First-principles data

compound & space group & case & lab value & functional & remark & result \\
\hline
hexagonal Co3Ge2 & P-6m2 & (11-20) slab, 7.8 Å thick layer & - & PBEsol & - & surface energy 1.74 J/m2 \\
monoclinic WMo3S4Te4 & Pm & neutral v_Mo (site 3 of 3), 24-site supercell & - & r2SCAN+rVV10 & doubtful & net spin moment of the cell 0.462 μB; largest spin moment on one atom 0.286 μB \\
monoclinic RuCoPd2Si8 & P2/m & - & - & LDA & - & density of states within about 0.4 eV of the Fermi level 0.266 states/eV per atom \\
orthorhombic AgCu5Sn2 & Amm2 & - & - & r²SCAN & - & density of states within about 0.4 eV of the Fermi level 0.246 states/eV per atom \\
TlScS2 & P63/mmc & Hg substituting for Sc, under +1% of biaxial strain in the (0001) plane, 1 in 8 & - & PBE & doubtful: it includes the strain energy of another functional's geometry & substitution energy 5.99 eV \\
In5GaSe6 & - & sheet & - & optB86b-vdW & doubtful & ionization energy 6.04 eV \\
HP3-SiS2 & - & (110) slab, 6.0 Å thick layer & - & PBE & - & ionization energy 6.75 eV \\
monoclinic NbSnS4 & P2/m & sheet, thickness 1 layer & - & PBE+D3(BJ) & - & work function 5.65 eV \\
rhombohedral KRbSn2O3 & R-3m & - & - & PBE+D3(BJ) & doubtful: the cell and its end members may not have kept one structure & energy of mixing from Rb2Sn2O3 and K2Sn2O3 in the R-3m structure 3.522 meV/atom \\
InAl4Sb5 & P1 & neutral Al vacancy (site 3 of 4), 30-atom cell, from the pure elements & - & PBEsol & doubtful & formation energy 2.30 eV \\
LaSH & P4/nmm & (100) surface, 12.2 Å film & - & revPBE+D3(BJ) & - & ionization energy 3.62 eV \\
In2GaAlO6 & P-6m2 & - & - & r²SCAN & - & lattice constant a 3.293 Å; lattice constant c 11.97 Å \\
NbGa3 & I4/mmm & (100) surface, 3.8 Å film & - & MACE-MPA-0 (machine-learned potential) & - & surface energy 1.48 J/m2 \\
α-GeTe & - & As_Te, 1-in-16 replacement & - & r²SCAN & - & lattice constant a 4.131 Å; lattice constant c 11.19 Å; mean distance from the doped site to its 6 nearest neighbours 2.887 Å; change in volume per atom -1.607 % \\
vacancy-ordered double perovskite Rb2TiCl6 & Fm-3m & (111) slab, 5.9 Å thick layer & - & PBEsol & - & ionization energy 6.65 eV \\
monoclinic Ta2O5 & Cm & neutral v_O (site 8 of 11), in the oxygen-rich limit, using a cell of 42 atoms & - & LDA & - & formation energy 5.58 eV \\
trigonal ordered W0.5Mo0.5N & P3m1 & Ti_W (site 2 of 2), 1-in-8 replacement & - & PBE+rVV10L & doubtful: it includes the strain energy of another functional's geometry & substitution energy -2.87 eV \\
NbWSTe3 & P3m1 & - & - & r²SCAN & - & density of states within about 0.4 eV of the Fermi level 0.478 states/eV per atom \\
tetragonal K2PdCl4 & P4/mmm & neutral v_Cl, 28-site supercell & undoped K2PdCl4 (P4/mmm): optical gap = 1.83 eV (single crystal, 8 K, optical absorption) & HSE06@PBE & doubtful & calculated widest gap near the Fermi level 1.845 eV \\
orthorhombic BaMg14Ga & Amm2 & Sn_Mg (site 2 of 7), x_Sn = 1.79% & - & r²SCAN & - & density of states within about 0.4 eV of the Fermi level 0.448 states/eV per atom \\
SnGe & F-43m & - & - & PBE & - & lattice constant a 6.216 Å; density 5.290 g/cm³; mean distance to the nearest neighbour 2.692 Å; shortest distance between two atoms other than H 2.692 Å \\
rhombohedral InGaS3 & R32 & neutral In_Ga, 30-atom supercell, elemental reference states & - & PBEsol & - & formation energy 0.03 eV \\
trigonal TaMoN2 & P-3m1 & (10-10) slab, 5.0 Å thick layer & - & r²SCAN & doubtful & density of states within about 0.2 eV of the Fermi level 0.302 states/eV per atom \\
Si & I41/amd & neutral H interstitial, under +1% of biaxial strain in the (001) plane, 32-atom cell, from the pure elements & - & AM05 & doubtful: it includes the strain energy of another functional's geometry & formation energy 1.38 eV \\
Cd2MnS3 & Imm2 & - & - & PBEsol & without LO-TO splitting & highest zone-center phonon frequency 307 cm-1 \\
tetragonal Mg2SnSiN4 & I-4 & (100) slab, 4.7 Å thick layer & - & LDA & - & ionization energy 4.60 eV \\
orthorhombic AgVOSe & Pmm2 & - & - & PBEsol & - & formation energy -0.78 eV/atom \\
SnO & - & sheet & - & PBE+D3(BJ) & - & ionization energy 5.45 eV \\
Si3N4 & - & (0001) film, about 7 Å thick, with Sb for the outermost N & - & LDA & - & ionization energy 5.42 eV \\
hexagonal CaGa2 & P63/mmc & (10-10) slab, 7.7 Å thick layer & - & LDA & doubtful: it includes the strain energy of another functional's geometry & surface energy 1.60 J/m2 \\
Cd6Te4SSe & Cm & - & - & vdW-DF & - & mean electron effective mass 0.05 m_e \\
δ-GaSe & - & - & volume = 24.41 Å³/atom (diffraction) & LDA & - & volume 23.8 Å³/atom \\